Computed values

Compound & Space group & Case & Method & Result & experiment \\
\hline
Zr2NiAsP & P63/mmc & - & DFT (r2SCAN) & lattice parameter a 3.794 Å; unit-cell parameter c 13.42 Å; theoretical density 6.893 g/cm3; mean nearest-neighbour distance 2.490 Å & - \\
Ga3In3P2Sb4 & Cm & - & DFT (PBEsol) & lattice parameter a 7.417 Å; length of lattice vector b 12.95 Å; unit-cell parameter c 7.487 Å; theoretical density 5.385 g/cm3; mean nearest-neighbour distance 2.535 Å; β (conventional cell) 109.0 deg & - \\
IrNiPd4 & Amm2 & biaxially strained by +1.5% in the (001) plane & DFT (PBEsol) & lattice parameter a 4.510 Å; length of lattice vector b 2.740 Å; unit-cell parameter c 13.72 Å; theoretical density 13.25 g/cm3; mean nearest-neighbour distance 2.640 Å; shortest Ir nearest-neighbour distance 2.669 Å & - \\
CuInGaTe4 & P222 & - & DFT (r2SCAN) & lattice parameter a 5.904 Å; length of lattice vector b 5.959 Å; unit-cell parameter c 6.256 Å; theoretical density 5.722 g/cm3; mean nearest-neighbour distance 2.624 Å & - \\
Ru3Co2 & I4/mmm & uniaxial strain ε = +1.2% along [001] & DFT (PBEsol) & lattice parameter a 2.605 Å; unit-cell parameter c 18.01 Å; theoretical density 11.44 g/cm3; mean nearest-neighbour distance 2.521 Å; shortest Co nearest-neighbour distance 2.446 Å; d_max from Co to its first coordination shell 2.605 Å & - \\
CuIn8 & I4/mmm & at p = 2 GPa & DFT (r2SCAN) & lattice parameter a 9.717 Å; unit-cell parameter c 4.440 Å; theoretical density 7.781 g/cm3; mean nearest-neighbour distance 3.098 Å; average distance from the Cu site to its 12 nearest neighbors 3.113 Å & - \\
Y4Pt3Ga & Pmm2 & biaxially strained by -1% in the (001) plane & DFT (r2SCAN) & lattice parameter a 3.778 Å; length of lattice vector b 4.370 Å; unit-cell parameter c 10.80 Å; theoretical density 9.409 g/cm3; mean nearest-neighbour distance 2.870 Å; shortest Ga nearest-neighbour distance 2.748 Å & - \\
V4FeS4 & I4/m & - & DFT (r2SCAN) & lattice parameter a 8.885 Å; unit-cell parameter c 3.177 Å; theoretical density 5.136 g/cm3; mean nearest-neighbour distance 2.315 Å & - \\
LaRu2GeSi & I4mm & +1.5% biaxial strain in the (001) plane & DFT (r2SCAN) & lattice parameter a 4.330 Å; unit-cell parameter c 9.941 Å; theoretical density 7.873 g/cm3; mean nearest-neighbour distance 2.578 Å; shortest Ru nearest-neighbour distance 2.388 Å; d_max from Ru to its first coordination shell 2.464 Å & - \\
BaCeCo2O6 & P4/mmm & at p = 2 GPa & DFT (PBEsol) & lattice parameter a 3.768 Å; unit-cell parameter c 7.572 Å; theoretical density 7.588 g/cm3; mean nearest-neighbour distance 2.033 Å; shortest O nearest-neighbour distance 1.890 Å; d_max from O to its first coordination shell 1.900 Å & - \\
α-oxygen & C2/m & relaxed from C2/m & rVV10 & lattice parameter a 4.103 Å; length of lattice vector b 5.318 Å; unit-cell parameter c 3.357 Å; theoretical density 1.573 g/cm3; mean nearest-neighbour distance 1.227 Å; β (conventional cell) 112.8 deg & density 1.53 g/cm³ (α, crystallographic) \\
BiSb3SeTe5 & - & sheet, +1% uniaxial strain in its plane, at right angles to a shortest lattice vector & DFT (r2SCAN) & lattice parameter a 4.272 Å; length of lattice vector b 7.501 Å; mean nearest-neighbour distance 2.936 Å; thickness between the outermost atoms 7.502 Å; shortest Te nearest-neighbour distance 2.931 Å; d_max from Te to its first coordination shell 3.375 Å & - \\
C6H2F4O2 & P21/c & at p = 1 GPa & HSE06+D3 & lattice parameter a 6.498 Å; length of lattice vector b 4.591 Å; unit-cell parameter c 9.995 Å; theoretical density 2.145 g/cm3; mean nearest-neighbour distance 1.240 Å; shortest C nearest-neighbour distance 1.338 Å & - \\
HfTi3CN2 & P1 & uniaxial strain ε = -2.4% along [100] & DFT (r2SCAN) & lattice parameter a 5.739 Å; length of lattice vector b 5.954 Å; unit-cell parameter c 6.121 Å; theoretical density 7.448 g/cm3; mean nearest-neighbour distance 2.088 Å; shortest C nearest-neighbour distance 2.081 Å & - \\
Fe2S3 & C2/m & - & DFT (PBEsol) & lattice parameter a 5.708 Å; length of lattice vector b 9.707 Å; unit-cell parameter c 5.606 Å; theoretical density 4.758 g/cm3; mean nearest-neighbour distance 2.206 Å; β (conventional cell) 110.9 deg & Fe2S3 (phase not stated): density 4.3 g/cm³ (given as specific gravity) \\
TaPt2 & Immm & - & DFT (r2SCAN) & lattice parameter a 2.840 Å; length of lattice vector b 3.918 Å; unit-cell parameter c 8.545 Å; theoretical density 19.95 g/cm3; mean nearest-neighbour distance 2.794 Å & - \\
cubic Laves phase YCo2 & - & biaxially strained by +0.8% in the (111) plane & DFT (PBEsol) & lattice parameter a 7.060 Å; theoretical density 7.808 g/cm3; mean nearest-neighbour distance 2.621 Å; shortest Co nearest-neighbour distance 2.482 Å; d_max from Co to its first coordination shell 2.510 Å; (111) out-of-plane strain -0.871 % & unstrained YCo2 (MgCu2 type (C15), Fd-3m): a = 7.21 Å \\
CoNi12Cu3 & P4/mmm & - & DFT (r2SCAN) & lattice parameter a 3.495 Å; unit-cell parameter c 13.96 Å; theoretical density 9.289 g/cm3; mean nearest-neighbour distance 2.462 Å & - \\
tetragonal dichromium boride & - & uniaxial strain ε = +2% along [001] & DFT (r2SCAN) & lattice parameter a 5.078 Å; unit-cell parameter c 4.322 Å; theoretical density 6.842 g/cm3; mean nearest-neighbour distance 2.175 Å; shortest B nearest-neighbour distance 2.161 Å; d_max from B to its first coordination shell 2.182 Å & unstrained Cr2B (Fe2B type, I4/mcm): a = 5.18, c = 4.31 Å; unstrained Cr2B (tetragonal, I4/mcm): density 6.53 g/cm³ \\
YSi2 & P6/mmm & +2% uniaxial strain along [0001] & DFT (r2SCAN) & lattice parameter a 4.063 Å; unit-cell parameter c 4.061 Å; theoretical density 4.149 g/cm3; mean nearest-neighbour distance 2.598 Å; shortest Y nearest-neighbour distance 3.103 Å; d_max from Y to its first coordination shell 3.103 Å & unstrained YSi2 (P6/mmm): a = 3.83, c = 4.14 Å (diffraction); unstrained YSi2 (hexagonal, P6/mmm): density 4.265 g/cm³ (X-ray) \\
POCl3 & Pmn21 & - & HSE06+D3 & lattice parameter a 9.663 Å; length of lattice vector b 5.903 Å; unit-cell parameter c 5.228 Å; theoretical density 1.708 g/cm3; mean nearest-neighbour distance 1.769 Å & - \\
CrCo2Ge & P4/mmm & biaxially strained by -0.8% in the (110) plane & DFT (PBEsol) & lattice parameter a 3.932 Å; unit-cell parameter c 2.947 Å; theoretical density 8.841 g/cm3; mean nearest-neighbour distance 2.457 Å; shortest Co nearest-neighbour distance 2.457 Å; d_max from Co to its first coordination shell 2.947 Å & - \\
Ba2CaTaO6 & C2/m & - & DFT (r2SCAN) & lattice parameter a 10.41 Å; length of lattice vector b 6.004 Å; unit-cell parameter c 6.052 Å; theoretical density 6.366 g/cm3; mean nearest-neighbour distance 2.170 Å; β (conventional cell) 125.4 deg & - \\
Ti7Ga2O6 & C2/m & - & DFT (r2SCAN) & lattice parameter a 17.25 Å; length of lattice vector b 2.962 Å; unit-cell parameter c 7.216 Å; theoretical density 5.343 g/cm3; mean nearest-neighbour distance 2.071 Å; β (conventional cell) 105.8 deg & - \\
C10H24N2NiO6 & C2 & at 3 GPa & r2SCAN+rVV10 & lattice parameter a 9.301 Å; length of lattice vector b 5.752 Å; unit-cell parameter c 12.37 Å; theoretical density 1.740 g/cm3; mean nearest-neighbour distance 1.110 Å; shortest Ni nearest-neighbour distance 2.024 Å & C10H24N2NiO6 (C2): a = 9.85, b = 6.428, c = 13.097 Å (single crystal, 150 K, single-crystal X-ray diffraction, on the paper's own axes) \\
ScHSSe & Cmc21 & biaxially strained by +2% in the (010) plane & r2SCAN+D3(BJ) & lattice parameter a 3.890 Å; length of lattice vector b 17.50 Å; unit-cell parameter c 5.175 Å; theoretical density 2.960 g/cm3; mean nearest-neighbour distance 2.028 Å; shortest S nearest-neighbour distance 2.586 Å & - \\
BaZn2 & Imma & - & DFT (r2SCAN) & lattice parameter a 5.055 Å; length of lattice vector b 8.104 Å; unit-cell parameter c 7.539 Å; theoretical density 5.765 g/cm3; mean nearest-neighbour distance 2.899 Å & - \\
CoCu & P-3m1 & - & DFT (PBEsol) & lattice parameter a 2.477 Å; unit-cell parameter c 12.24 Å; theoretical density 9.379 g/cm3; mean nearest-neighbour distance 2.450 Å; shortest Co nearest-neighbour distance 2.423 Å; d_max from Co to its first coordination shell 2.522 Å & - \\
Sr2Ta2O7 (strontium pyrotantalate) & Cmc21 & biaxially strained by +1% in the (001) plane & DFT (r2SCAN) & lattice parameter a 4.005 Å; length of lattice vector b 27.63 Å; unit-cell parameter c 5.673 Å; theoretical density 6.868 g/cm3; mean nearest-neighbour distance 2.052 Å; shortest Sr nearest-neighbour distance 2.499 Å & Sr2Ta2O7 (Cmc21): a = 3.94, b = 27.15, c = 5.692 Å (diffraction, on the paper's own axes) \\
TaV2Ni6Zn3 & Cmmm & - & DFT (r2SCAN) & lattice parameter a 3.694 Å; length of lattice vector b 11.13 Å; unit-cell parameter c 7.001 Å; theoretical density 9.588 g/cm3; mean nearest-neighbour distance 2.505 Å & - \\
TiTaRe2Mo2 & Imm2 & at p = 20 GPa & DFT (r2SCAN) & lattice parameter a 5.033 Å; length of lattice vector b 5.133 Å; unit-cell parameter c 7.189 Å; theoretical density 14.18 g/cm3; mean nearest-neighbour distance 2.674 Å; shortest Mo nearest-neighbour distance 2.516 Å & - \\
NbMo2Si3C6 & P3m1 & - & DFT (r2SCAN) & lattice parameter a 3.138 Å; unit-cell parameter c 16.57 Å; theoretical density 5.186 g/cm3; mean nearest-neighbour distance 1.944 Å & - \\